crystal & symmetry & case & theory & remark & average volume per atom [Å³ per atom] & experiment \\
\hline
tetragonal Mg$_4$Pd$_3$In & P4/mmm & - & HSE06 hybrid DFT & - & 17.3 & - \\
InGa3AlAs5 & R3m & - & GFN1-xTB (tight binding) & - & 23.8 & - \\
tetragonal Sc$_4$Zr$_2$Al$_2$ON & I4/mmm & - & r2SCAN meta-GGA & - & 17.0 & - \\
rhombohedral Mo$_4$Pt & R$\bar{3}$m & - & PET-OMat-S (machine-learned potential) & - & 15.8 & - \\
tetragonal Pd$_5$SnSe$_2$ & I4/mmm & -3% (001) biaxial strain & rVV10 & - & 18.5 & - \\
monoclinic V$_{10}$InGa & C2/m & +1% (100) biaxial strain & HSE06 hybrid DFT & - & 14.0 & - \\
monoclinic In$_2$TeS$_4$ & C2/m & - & r2SCAN+D3(BJ)-ATM+SOC & - & 26.3 & - \\
chalcopyrite cadmium germanium arsenide & - & - & DFT-LDA & - & 24.3 & - \\
cubic trichromium silicide & Fm$\bar{3}$m & uniaxial strain ε = +1.6% along [001] & SevenNet-0 (machine-learned potential) & - & 11.3 & unstrained Cr3Si (Pm-3n): volume 11.81 Å³/atom (diffraction) \\
monoclinic SnGeSe$_2$ & Cm & - & r2SCAN+rVV10 & - & 30.1 & - \\
Ba2P2O7 & C2/m & - & MACE-MPA-0+D3(BJ) (machine-learned potential) & - & 16.9 & Ba2P2O7 (Pnma): volume 16.36 Å³/atom (296 K, diffraction) \\
anti-ReO3 copper nitride & - & +2.25% (001) biaxial strain & PBEsol+D3(BJ) & - & 13.5 & unstrained Cu3N (Pm-3m): volume 13.87 Å³/atom (diffraction) \\
trigonal Ga$_2$AlBAs$_4$ & P3m1 & - & PET-OMat-S (machine-learned potential) & - & 21.2 & - \\
Al3Ga2Sb2As3 & Cm & +1% biaxial strain in the (001) plane & PET-OMAD-S (machine-learned potential) & - & 25.3 & - \\
ScZrIr2 & Cmmm & - & mBEEF & - & 17.0 & - \\
orthorhombic MoCoRh$_5$Pb & Pmmm & - & DFT (PBEsol) & - & 14.2 & - \\
Zr3N4 & C2/m & - & MACE-MPA-0 (machine-learned potential) & - & 13.7 & Zr3N4 (I-43d): volume 10.94 Å³/atom (diffraction) \\
cubic Na$_3$AgCl$_3$Br & Pm$\bar{3}$m & - & AM05 & - & 23.0 & - \\
CdSnGeO5 & C2/c & - & DFT (PBEsol) & - & 12.8 & - \\
rhombohedral CsAcSeTe & R3m & uniaxial strain ε = -1.6% along [0001] & HSE06 hybrid DFT & - & 42.1 & - \\
orthorhombic Ga$_3$AlSbP$_2$N & Pmm2 & - & r2SCAN meta-GGA & - & 19.0 & - \\
TaN & P-62m & +1.6% biaxial strain in the (0001) plane & r2SCAN+D3(BJ)+SOC & - & 11.5 & unstrained TaN (P-62m): volume 11.34 Å³/atom (diffraction) \\
monoclinic calcium carbide-II & - & - & PET-MAD-S 1.6 (machine-learned potential) & - & 16.4 & CaC2 (P-1): volume 16.32 Å³/atom (diffraction) \\
trigonal Ta$_2$TiCo$_9$ & P$\bar{3}$m1 & -3% (0001) biaxial strain & EAM (force field) & - & 12.0 & - \\
Mg3ZnTe4 & P-43m & - & PET-OMAD-S (machine-learned potential) & - & 31.9 & - \\
tetragonal Sr$_4$SbBiO & I4mm & - & DFT-LDA & - & 29.3 & - \\
monoclinic MgMn$_5$SSe$_5$ & Cm & - & HSE06 hybrid DFT & not the ground state & 20.2 & - \\
rhombohedral Ga$_2$Al$_5$Sb$_7$ & R3m & - & DFT-LDA & - & 28.5 & - \\
Hf2Ta3NbC6 & P-3m1 & - & DFT (PBEsol) & - & 11.3 & - \\
rhombohedral Ga$_5$PAsSb$_3$ & R3m & -1.6% (10$\bar{1}$0) biaxial strain & PET-OMAD-S (machine-learned potential) & - & 25.0 & - \\
triclinic AgBi$_3$S$_6$ & P$\bar{1}$ & uniaxial strain ε = -0.8% along [010] & optPBE-vdW & - & 25.5 & - \\
alpha-oxygen (O) & - & under an applied pressure of 3 GPa & r2SCAN+D3(BJ) & - & 13.0 & - \\